AuCoO2 (P6_3/mmc, No. 194), -2.25% uniaxial strain along [0001]
functional: HISS+SOC
calculated smallest direct gap: 2.418 eV

BaSnO3 (R-3m, No. 166)
functional: rigid-ion Morse (force field)
B0: 98 GPa
experimental value: BaSnO3 (cubic perovskite, Pm-3m): bulk modulus 178 GPa (powder, high-pressure x-ray diffraction)

CsLiZnTe2 (I-4m2, No. 119)
functional: r2SCAN
wavenumber of the lowest-lying optical phonon at the Brillouin zone centre (negative if imaginary): 53.48 cm^-1

Mn2Fe3Pt2Ni (Pmm2), at 3 GPa
functional: HSE06
remark: not the ground state; doubtful: it relaxed to a cell whose proportions differ from the given one's by over 8%
calculated bandgap: 0.00 eV

NaCl-type LuBi, -1.5% uniaxial strain along [001]
functional: r2SCAN
cell volume per atom: 29.6 Å³ per atom

CoNi5 (P4/mmm, No. 123), +1.5% biaxial strain in the (001) plane
functional: optB86b-vdW
electronic DOS in a window of about ±0.2 eV centered on the Fermi energy: 1.426 states/eV per atom
degree of spin polarisation around EF: -76.61 %
maximum local spin moment: 1.663 μB

HfTa3V4 (Cmmm, No. 65), on the lattice of HfTa3Nb4
functional: r2SCAN
electronic DOS in a window of about ±0.2 eV centered on the Fermi energy: 1.795 states/eV per atom

C2N4O4Te3 (C2/c, No. 15)
functional: rVV10
cell volume per atom: 17.3 Å³ per atom

Ba2Mn2Rh2As3P (C2, No. 5), at 4.5 GPa
functional: PBEsol
electronic DOS in a window of about ±0.2 eV centered on the Fermi energy: 0.536 states/eV per atom

SrCuSn (P63/mmc)
functional: rev-vdW-DF2
electronic DOS in a window of about ±0.2 eV centered on the Fermi energy: 0.897 states/eV per atom

K2TaRuO6 (Fm-3m, No. 225)
functional: MS2
remark: not the ground state
magnetic moment: 0.26 μ_B/atom

Cd2Zn3STe4 (R3m, No. 160), +4.5% shear strain between [1-100] and [11-20]
functional: r2SCAN
strain energy Es: 3.305 meV atom⁻¹
shear component of the stress tensor: 0.794 GPa

Cd3Hg2Se2Te3 (Cm, No. 8), -0.8% biaxial strain in the (001) plane
functional: r2SCAN
maximum first-shell bond length around cadmium: 2.824 Å
ε⊥ (normal to the (001) plane): 0.682 %

SrNbPS2 (P4/mmm, No. 123)
functional: PBEsol
formation enthalpy: -1.06 eV/atom

MgCd3Te4 (P-43m, No. 215)
functional: PBEsol
calculated smallest direct gap: 1.051 eV

NbAg2 (Immm, No. 71)
functional: PBEsol
θD from the mean sound velocity: 259.0 K

TaVGe (I4/mmm, No. 139)
functional: SevenNet-l3i5 (machine-learned potential)
cell volume per atom: 15.3 Å³ per atom

Zr6ZnSb2 (P-62m, No. 189)
functional: PBEsol
electronic DOS in a window of about ±0.2 eV centered on the Fermi energy: 0.639 states/eV per atom

Pb2ZrSnO6 (P4/mmm, No. 123)
functional: r2SCAN
absorption edge at α = 10 μm⁻¹: 3.925 eV
optical reflectance for 589 nm light: 18.79 %
RI at 589 nm: 2.530
extinction coefficient k at 589 nm: 0.000
RI at 193 nm: 2.370
extinction coefficient k at 193 nm: 1.968

CoCu3 (P4/nmm)
functional: PBEsol
Voigt-Reuss-Hill Poisson ratio ν_VRH: 0.326
longitudinal acoustic velocity (polycrystalline average): 5.418 km s⁻¹
isotropic aggregate VS: 2.755 km s⁻¹
θD from the mean sound velocity: 412.2 K

antiperovskite Cu4N (Pm-3m, No. 221)
functional: LDA
cell volume per atom: 10.6 Å³ per atom

Cu3TaS3Te (R3m, No. 160)
functional: PBEsol
wavenumber of the lowest-lying optical phonon at the Brillouin zone centre (negative if imaginary): 79.02 cm^-1

wurtzite-kesterite Ag2ZnSiS4, at 6 GPa
functional: HSE06
maximum first-shell bond length around zinc: 2.313 Å
volumetric change: -7.654 %

Hf2Ge (I4/mcm), +3% uniaxial strain along [110]
functional: HSE06
electronic DOS in a window of about ±0.2 eV centered on the Fermi energy: 0.327 states/eV per atom
uniaxial stress σ (positive in tension): 6.213 GPa